compound, space group, case, theory, remark, highest phonon wavenumber at q = 0 (without LO–TO splitting) [cm⁻¹], measured
Sc2ZrN3, "Immm, No. 71", -0.5% uniaxial strain along [010], SevenNet-l3i5 (machine-learned potential), without LO-TO splitting, 533, -
VSn2Se6, "R-3, No. 148", -, rVV10, not the ground state; doubtful; without LO-TO splitting, 207, -
AuAsO4, "C2/c, No. 15", -, DFT-r2SCAN, without LO-TO splitting, 865, -
In3AsSb2, "P3m1, No. 156", -, DFT-r2SCAN, without LO-TO splitting, 206, -
Na2MoOF5, "I4mm, No. 107", -, DFT-HSE06, without LO-TO splitting, 1000, -
Sr2AuCu, "Fm-3m, No. 225", -, AM05, without LO-TO splitting, 133, -
WCu5, "P-62m, No. 189", -, PET-OMAD-S (machine-learned potential), without LO-TO splitting, 231, -
RuIr5, "Cmmm, No. 65", +3% biaxial strain in the (001) plane, DFT-r2SCAN, without LO-TO splitting, 194, -
ordered CdSn0.5Si0.5Sb2, "I-4, No. 82", -, DFT-PBEsol, without LO-TO splitting, 320, -
LaPtBN, "P4/nmm, No. 129", -, DFT-PBEsol, without LO-TO splitting, 1062, -
Hf2Au3Zn, P4mm, -, DFT-PBEsol, without LO-TO splitting, 163, -
GeHgSeTe, "P-6m2, No. 187", -, r2SCAN+rVV10, without LO-TO splitting, 168, -
Y2In2AlN5, R-3m, -, DFT-r2SCAN, without LO-TO splitting, 643, -
Pt2CdGa, "P4/mmm, No. 123", -, DFT-PBEsol, without LO-TO splitting, 216, -
TaMoCo6, P4/mmm, -, EAM (force field), without LO-TO splitting, 290, -
Ag2SiTe3, "Imm2, No. 44", -, DFT-r2SCAN, without LO-TO splitting, 359, -
TiAgCu4, F-43m, -, DFT-r2SCAN, without LO-TO splitting, 357, -
ScBiS3, "R3c, No. 161", -1.6% uniaxial strain along [1-100], DFT-r2SCAN, without LO-TO splitting, 343, -
9R perovskite BaSiO3, -, -, DFT-PBEsol, without LO-TO splitting, 793, -
ordered Mg0.25Hg0.25Zn0.5S, "I-42m, No. 121", -, PET-OMat-S+D3(BJ) (machine-learned potential), without LO-TO splitting, 383, -
La4Cd3Ga, R-3m, -, DFT-HSE06, without LO-TO splitting, 119, -
CdHg2In3Sb3Se3, "Cm, No. 8", on the lattice of CdHg2In3Sb3S3, DFT-PBEsol, without LO-TO splitting, 212, -
PbSe2, "I4/mcm, No. 140", at 1.5 GPa, GFN1-xTB (tight binding), without LO-TO splitting, 305, -
CaIn2SnO6, "R3, No. 146", at 9 GPa, PET-OMat-S (machine-learned potential), without LO-TO splitting, 622, -
AgCd2InS4, "I-42m, No. 121", -1.5% biaxial strain in the (001) plane, DFT-r2SCAN, without LO-TO splitting, 317, -
GaSnSb, P-3m1, -, MACE-MPA-0 (machine-learned potential), without LO-TO splitting, 204, -
Ti3W2Zn, Cmmm, -, DFT-PBEsol, without LO-TO splitting, 273, -
Ba2BiNbO6, "R-3, No. 148", +2% biaxial strain in the (0001) plane, DFT-r2SCAN, without LO-TO splitting, 728, -
La2AuAg3, "Pmm2, No. 25", at 2 GPa, DFT-r2SCAN, without LO-TO splitting, 165, -
CuAlTe2, "R3m, No. 160", -, MACE-MPA-0 (machine-learned potential), without LO-TO splitting, 324, -
Lu2C3N6, "R-3c, No. 167", -, DFT-r2SCAN, without LO-TO splitting, 2275, highest zone-centre phonon = 2080 cm⁻¹ (infrared)
C2HgN2, "I-42d, No. 122", at 1 GPa, r2SCAN+D3(BJ), without LO-TO splitting, 2272, C2HgN2 (I-42d) at ambient pressure: highest zone-centre phonon = 2194 cm⁻¹ (infrared spectroscopy)